Computed values

* Ge7SiC8 in R3m, at 1.5 GPa: r²SCAN+rVV10 cell volume per atom 12.1 Å³/atom
* monoclinic CrCu2Cs2Te4 in No. 12: r²SCAN cell volume per atom 30.5 Å³/atom
* RbAg2AuS2 in C2/m, C2/m order with 33% unlike pairs: PBEsol cell volume per atom 27.4 Å³/atom
* CrPd5Te in P4/mmm, at 8 GPa: MACE-MPA-0 (machine-learned potential) cell volume per atom 16.2 Å³/atom
* Cu2CdGeSe3Te in Cm: r²SCAN cell volume per atom 24.5 Å³/atom
* trigonal ZnLiNaSe2 in No. 156: HSE06 cell volume per atom 21.1 Å³/atom
* tetragonal Au5Ti3 in No. 123: BEEF-vdW cell volume per atom 17.6 Å³/atom
* rhombohedral Ru3SrBa2O9 in No. 166, external pressure of 3 GPa: PBEsol cell volume per atom 12.8 Å³/atom
* tetragonal Al3NiRhPt in No. 99, uniaxially strained by -1.2% along [110]: HISS+SOC cell volume per atom 12.9 Å³/atom
* LaIBr in P21/m: vdW-DF-C09 cell volume per atom 35.2 Å³/atom
* Ag7Pb in Fm-3m: EAM (force field) cell volume per atom 18.7 Å³/atom
* Sc4ZrCd5 in P4/mmm: r²SCAN+D3(BJ) cell volume per atom 21.3 Å³/atom
* rhombohedral C6H18B3Cl6N3Si3 in No. 161: rVV10 cell volume per atom 12.6 Å³/atom [experiment: volume = 13.68 Å³/atom (diffraction)]
* rhombohedral WV4C4O in No. 166: HSEsol cell volume per atom 9.0 Å³/atom
* hexagonal Pt3TiSiGe in No. 187: r²SCAN cell volume per atom 15.0 Å³/atom
* monoclinic Cu3Au2Ca2 in No. 12, uniaxially strained by -1.2% along [001]: PBEsol cell volume per atom 18.4 Å³/atom